{"formula": "pyrochlore Lu2V2O7", "sg": "Fd-3m", "case": "12 GPa", "xc": "PBEsol", "D(E) averaged from about 0.4 eV below to about 0.4 eV above E_F [states/eV per atom]": 0.469, "degree of spin polarisation around E_F [%]": 97.07, "largest local spin magnetic moment μ_spin [Bohr magnetons]": 0.843, "experiment": "Lu2V2O7 (Fd-3m) at ambient pressure: ordered moment = 0.95 μB (powder, for V, 5 K, SQUID saturation moment per V)"}
{"formula": "θ-MnN", "case": "under biaxial strain of +1.6% in the (001) plane", "xc": "HSE06", "D(E) averaged from about 0.4 eV below to about 0.4 eV above E_F [states/eV per atom]": 0.210, "frequency of the highest optical mode at Γ in the computed cell [1/cm]": 574.0, "largest local spin magnetic moment μ_spin [Bohr magnetons]": 3.749, "strain energy per atom [meV/atom]": 7.173, "average in-plane stress (σ_xx + σ_yy)/2 (tensile > 0) [GPa]": 6.980, "experiment": "unstrained MnN (θ, tetragonally distorted rocksalt, I4/mmm): ordered moment = 3.3 μB (for Mn, 298 K, neutron powder diffraction)"}
{"formula": "sudovikovite (PtSe2)", "xc": "rev-vdW-DF2", "D(E) averaged from about 0.4 eV below to about 0.4 eV above E_F [states/eV per atom]": 0.290}
{"formula": "TiPdSi", "sg": "P-6m2", "case": "on the lattice of ScPdSi", "xc": "LDA (VWN)", "D(E) averaged from about 0.4 eV below to about 0.4 eV above E_F [states/eV per atom]": 0.735}
{"formula": "Mg2ZrIn", "sg": "C2/m", "xc": "PBEsol", "D(E) averaged from about 0.4 eV below to about 0.4 eV above E_F [states/eV per atom]": 0.475, "frequency of the highest optical mode at Γ in the computed cell [1/cm]": 289.0}
{"formula": "CoRhAs2", "sg": "Pmn21", "xc": "optB88-vdW", "D(E) averaged from about 0.4 eV below to about 0.4 eV above E_F [states/eV per atom]": 0.617, "alloy formation enthalpy from the Pnma parent compounds RhAs and CoAs [meV/atom]": 42.21}
{"formula": "AgInSn", "sg": "Ima2", "xc": "PBEsol", "D(E) averaged from about 0.4 eV below to about 0.4 eV above E_F [states/eV per atom]": 0.392, "alloy formation enthalpy from the I4/mcm parent compounds AgIn2 and AgSn2 [meV/atom]": -3.641}
{"formula": "HfGeSe4", "sg": "I41/a", "case": "under uniaxial strain of +1.2% in the [100] direction", "xc": "SCAN+rVV10", "D(E) averaged from about 0.4 eV below to about 0.4 eV above E_F [states/eV per atom]": 0.249}
{"formula": "AgAu5In", "sg": "Cm", "xc": "PBEsol", "D(E) averaged from about 0.4 eV below to about 0.4 eV above E_F [states/eV per atom]": 0.286, "frequency of the highest optical mode at Γ in the computed cell [1/cm]": 141.2, "alloy formation enthalpy from the C2/m parent compounds Ag6In and Au6In [meV/atom]": -26.75}
{"formula": "CuS", "sg": "P63mc", "case": "under biaxial strain of +1.2% in the (0001) plane", "xc": "OFR2", "D(E) averaged from about 0.4 eV below to about 0.4 eV above E_F [states/eV per atom]": 0.815}
{"formula": "ScFeAu4", "sg": "P4/mmm", "xc": "PBEsol", "D(E) averaged from about 0.4 eV below to about 0.4 eV above E_F [states/eV per atom]": 0.614, "degree of spin polarisation around E_F [%]": -41.04, "frequency of the highest optical mode at Γ in the computed cell [1/cm]": 258.9, "largest local spin magnetic moment μ_spin [Bohr magnetons]": 3.079}
{"formula": "TiPt4", "sg": "I4/m", "xc": "r2SCAN", "D(E) averaged from about 0.4 eV below to about 0.4 eV above E_F [states/eV per atom]": 1.061, "frequency of the highest optical mode at Γ in the computed cell [1/cm]": 185.6}
{"formula": "CuAgS", "sg": "C2/m", "xc": "SCAN+rVV10", "D(E) averaged from about 0.4 eV below to about 0.4 eV above E_F [states/eV per atom]": 0.151}
{"formula": "CoWMo6", "sg": "C2/m", "xc": "PBEsol+SOC", "remark": "not the ground state", "D(E) averaged from about 0.4 eV below to about 0.4 eV above E_F [states/eV per atom]": 0.863, "largest local spin magnetic moment μ_spin [Bohr magnetons]": 1.417, "magnitude of the largest atomic orbital magnetic moment [Bohr magnetons]": 0.098}
{"formula": "HfZrCo2Zn", "sg": "C2", "xc": "BEEF-vdW", "D(E) averaged from about 0.4 eV below to about 0.4 eV above E_F [states/eV per atom]": 0.907}
{"formula": "La2CoNiSe6", "sg": "R-3", "xc": "WC", "D(E) averaged from about 0.4 eV below to about 0.4 eV above E_F [states/eV per atom]": 0.696}
{"formula": "TaIr2Au", "sg": "Immm", "xc": "LDA", "D(E) averaged from about 0.4 eV below to about 0.4 eV above E_F [states/eV per atom]": 0.648}
{"formula": "TaNb2W3", "sg": "P2/m", "xc": "HSE06", "D(E) averaged from about 0.4 eV below to about 0.4 eV above E_F [states/eV per atom]": 0.647}
{"formula": "TaCo5", "sg": "Cmmm", "xc": "SCAN+rVV10", "D(E) averaged from about 0.4 eV below to about 0.4 eV above E_F [states/eV per atom]": 0.605, "degree of spin polarisation around E_F [%]": -44.33, "largest local spin magnetic moment μ_spin [Bohr magnetons]": 1.697}
{"formula": "Cu3SbTe4", "sg": "P-43m", "xc": "HSE06", "D(E) averaged from about 0.4 eV below to about 0.4 eV above E_F [states/eV per atom]": 0.210}
{"formula": "Hf2SnS4Te2", "sg": "Cm", "xc": "rVV10", "D(E) averaged from about 0.4 eV below to about 0.4 eV above E_F [states/eV per atom]": 0.275, "G_VRH [GPa]": 8.03, "Hill-averaged Young's modulus [GPa]": 21.59, "frequency of the highest optical mode at Γ in the computed cell [1/cm]": 310.4, "ν (Hill average)": 0.344}
{"formula": "L12 CrPd3", "sg": "Pm-3m", "xc": "LDA", "D(E) averaged from about 0.4 eV below to about 0.4 eV above E_F [states/eV per atom]": 1.132, "largest local spin magnetic moment μ_spin [Bohr magnetons]": 2.709}
{"formula": "Fe2BiSbO8", "sg": "Immm", "case": "under uniaxial strain of +0.8% in the [100] direction", "xc": "LDA", "D(E) averaged from about 0.4 eV below to about 0.4 eV above E_F [states/eV per atom]": 0.426, "largest local spin magnetic moment μ_spin [Bohr magnetons]": 3.669}
{"formula": "NiBiTe", "sg": "P3m1", "xc": "rVV10", "D(E) averaged from about 0.4 eV below to about 0.4 eV above E_F [states/eV per atom]": 0.511, "frequency of the highest optical mode at Γ in the computed cell [1/cm]": 199.6}
{"formula": "VReAs", "sg": "P4/nmm", "xc": "LDA", "D(E) averaged from about 0.4 eV below to about 0.4 eV above E_F [states/eV per atom]": 0.717}
{"formula": "ordered Sn0.5Ge0.5", "sg": "F-43m", "xc": "PBEsol", "D(E) averaged from about 0.4 eV below to about 0.4 eV above E_F [states/eV per atom]": 0.067, "frequency of the highest optical mode at Γ in the computed cell [1/cm]": 226.2, "alloy formation energy referenced to the Fd-3m phases of germanium and tin [meV/atom]": 29.93}
{"formula": "Y3NiAg2", "sg": "C2/m", "xc": "WC", "D(E) averaged from about 0.4 eV below to about 0.4 eV above E_F [states/eV per atom]": 0.735}
{"formula": "MnZnCo2Se4", "sg": "P-42m", "xc": "r2SCAN", "D(E) averaged from about 0.4 eV below to about 0.4 eV above E_F [states/eV per atom]": 0.357, "degree of spin polarisation around E_F [%]": -21.98}
{"formula": "Pt3RhCu2Al6", "sg": "I4mm", "case": "under biaxial strain of -2% in the (001) plane", "xc": "r2SCAN+D3(BJ)", "D(E) averaged from about 0.4 eV below to about 0.4 eV above E_F [states/eV per atom]": 0.335, "strain energy per atom [meV/atom]": 5.558, "average in-plane stress (σ_xx + σ_yy)/2 (tensile > 0) [GPa]": -2.655}
{"formula": "Sr3Ca3Pt3Ag2Au", "sg": "C2", "case": "+2.4% (100) biaxial strain, out-of-plane dimension fixed", "xc": "PBEsol", "D(E) averaged from about 0.4 eV below to about 0.4 eV above E_F [states/eV per atom]": 0.412, "strain energy per atom [meV/atom]": 10.58, "average in-plane stress (σ_xx + σ_yy)/2 (tensile > 0) [GPa]": 2.598}
{"formula": "YAlHfN2", "sg": "C2/m", "xc": "HSE06+D3(BJ)", "D(E) averaged from about 0.4 eV below to about 0.4 eV above E_F [states/eV per atom]": 0.322, "alloy formation enthalpy from the R-3m parent compounds Al2HfN2 and Y2HfN2 [meV/atom]": -55.12}
{"formula": "L12 ZrPt3", "xc": "PBEsol", "D(E) averaged from about 0.4 eV below to about 0.4 eV above E_F [states/eV per atom]": 0.283, "G_VRH [GPa]": 118.2, "Hill-averaged Young's modulus [GPa]": 306.6, "second-order elastic constant C11 [GPa]": 376.2, "second-order elastic constant C12 [GPa]": 189.3, "second-order elastic constant C44 [GPa]": 138.2}